Q: What does DFT-HSE06 give for KS in P-6m2?
A: The theoretical smallest direct gap is 2.938 eV.

Task: estimate the DFT-HSE06 result for MgHg3SeSTe2 in Pm.
Answer: theoretical smallest direct gap 0.478 eV

Q: What does DFT-HSE06 give for BaTa2O6 in P-31m?
A: The theoretical smallest direct gap is 6.022 eV.
In the lab, BaTa2O6 (tetragonal, P4/mbm) shows a band gap of 3.8 eV.

Q: What does MN12-SX give for CdZn3Se3Te in Cm (uniaxial strain ε = -1.5% along [001])?
A: The theoretical smallest direct gap is 1.296 eV.

Q: What does DFT-PBEsol give for Ca2InSbO6 in C2/m (+1.6% (100) biaxial strain)?
A: The theoretical smallest direct gap is 2.280 eV.
Experimentally, unstrained Ca2InSbO6 (P21/c) has a band gap of 4.5 eV (powder, diffuse reflectance).

Q: What does B1WC give for ZrMo2O8 in Pmn21 (+1.6% biaxial strain in the (001) plane)?
A: The theoretical smallest direct gap is 4.745 eV.

Task: estimate the DFT-HSE06 result for Sr3Sc2O6 in I4/mmm (+1.2% (001) biaxial strain).
Answer: theoretical smallest direct gap 4.089 eV

Task: estimate the DD-r²SCANH result for Cs2BaCaZnSe4 in Cm (+3% biaxial strain in the (010) plane, other dimensions held).
Answer: theoretical smallest direct gap 3.446 eV